Computed values

Calculations on Al$_2$Pt$_5$U (space group I4/mmm) with DFT (PBEsol) yield a magnetic moment of 0.3 μB/atom.

Calculations on KVSe2O8 (space group C2/m) with LDA+U+SOC yield a magnetic moment of 0.2 μB/atom.

With DFT (PBEsol), we obtain for Hg2CuTi-type CoGeMn$_2$ (-2.25% biaxial strain in the (001) plane) a magnetic moment of 0.8 μB/atom. In experiments on unstrained CoGeMn2 (F-43m), the saturation moment per atom is 0.7475 μB (polycrystal, 5 K, SQUID).

With DFT (r2SCAN), we obtain for AuGd$_3$In$_3$Pt$_2$ (space group P$\bar{6}$2m) (on the lattice of La3Pt2AuIn3) a magnetic moment of 2.5 μB/atom.

Calculations on BiCoO$_3$ (space group Pm$\bar{3}$m) with DFT (PBEsol) yield a magnetic moment of 0.3 μB/atom.

Calculations on KNaMnH6 (space group F-43m) with DFT (LDA) yield a magnetic moment of 0.3 μB/atom.

With DFT (r2SCAN), we obtain for Ba$_2$MnSe$_4$ (space group Fmmm) (-3% uniaxial strain along [100]) (remark: not the ground state) a magnetic moment of 0.0 μB/atom.

Calculations on RuCo2Ni (space group Cm) (+3% biaxial strain in the (010) plane) with DFT (r2SCAN) yield a magnetic moment of 1.3 μB/atom.

With DFT (LDA), we obtain for AgCoRu (space group P3m1) a magnetic moment of 0.5 μB/atom.

With hybrid DFT (HSE06), we obtain for NbTiMoO6 (space group P3m1) a magnetic moment of 0.1 μB/atom.

With WC, we obtain for Fe6GaSi (space group P-6m2) a magnetic moment of 1.5 μB/atom.

With DFT (LDA), we obtain for Al$_3$Co$_4$W (space group I4/mmm) a magnetic moment of 0.3 μB/atom.

With PBE+U, we obtain for GeMn$_3$NiO$_7$ (space group P6$_3$) a magnetic moment of 1.2 μB/atom.

Calculations on Co$_5$Ge$_3$Ni (space group P6$_3$/mcm) (at 6 GPa) with DFT (r2SCAN) yield a magnetic moment of 0.3 μB/atom.

Calculations on MnRh2In (space group P4/mmm) (+2% biaxial strain in the (001) plane) with DFT (PBEsol) yield a magnetic moment of 1.1 μB/atom.

With DFT (r2SCAN), we obtain for FeNi$_6$ (space group R$\bar{3}$m) a magnetic moment of 1.0 μB/atom.

Calculations on MnN$_3$Sr$_3$ (space group P6$_3$/m) (+0.5% biaxial strain in the (0001) plane) with DFT (r2SCAN) yield a magnetic moment of 0.2 μB/atom.

Calculations on ScMnCl5 (space group C2/c) (spins 90° spiral) with DFT (r2SCAN) yield a magnetic moment of 0.0 μB/atom.

Calculations on Bi$_6$FeO$_{12}$ (space group R$\bar{3}$) with WC yield a magnetic moment of 0.2 μB/atom.

With DFT (LDA), we obtain for CoRhCl6 (space group R-3) (at 6 GPa) a magnetic moment of 0.4 μB/atom.

Calculations on CrGa3 (space group I4/mmm) with hybrid DFT (HSE06) (remark: not the ground state) yield a magnetic moment of 0.9 μB/atom.

With v2-sregTM, we obtain for Cr$_2$NbO$_8$Ti (space group C222) a magnetic moment of 0.4 μB/atom.

Calculations on FeLaO$_6$Ru$_2$ (space group R3) (-1.2% biaxial strain in the (0001) plane) with DFT (r2SCAN) yield a magnetic moment of 0.7 μB/atom.

Calculations on Co$_3$Fe$_3$Pd$_2$ (space group P4mm) (at 6 GPa) with DFT (r2SCAN) yield a magnetic moment of 1.8 μB/atom.